Calculated properties

[r²SCAN+rVV10] SbBSe (R-3m), +3% biaxial strain in the (0001) plane: V/N = 20.0 A^3/atom
[r²SCAN] HfMnAu6 (C2/m), +3.6% uniaxial strain along [010]: V/N = 17.6 A^3/atom
[PET-OMat-S (machine-learned potential)] Sr5CaCd4 (P4/mmm): V/N = 36.7 A^3/atom
[PET-OMat-S (machine-learned potential)] Ni6PtGe4 (P3m1): V/N = 13.4 A^3/atom
[SCAN+rVV10] Na2ScCrO4 (P2/m): V/N = 10.8 A^3/atom
[r²SCAN+rVV10] C3H5N3O8 (Cmc21), -0.5% biaxial strain in the (001) plane: V/N = 9.7 A^3/atom; vs experimental value: unstrained C3H5N3O8 (Cmc21): volume 10.48 Å³/atom (293 K, diffraction)
[BLYP] ZnInPTe (R3m): V/N = 30.2 A^3/atom
[r²SCAN] Ni6ZnIn (P-6m2), no spin: V/N = 11.9 A^3/atom
[PBEsol] ZrWCoSi2 (I-4m2), +1.5% biaxial strain in the (001) plane: V/N = 15.1 A^3/atom
[r²SCAN] Li2RaSiSe4 (I-42m): V/N = 26.2 A^3/atom
[PBEsol+D3] carbon dioxide-III (Cmce): V/N = 12.5 A^3/atom; vs experimental value: CO2 (Pa-3): volume 14.82 Å³/atom (150 K, diffraction)
[PET-OMat-S (machine-learned potential)] Au2SnSe2Te (Cmc21), at 0.5 GPa: V/N = 29.6 A^3/atom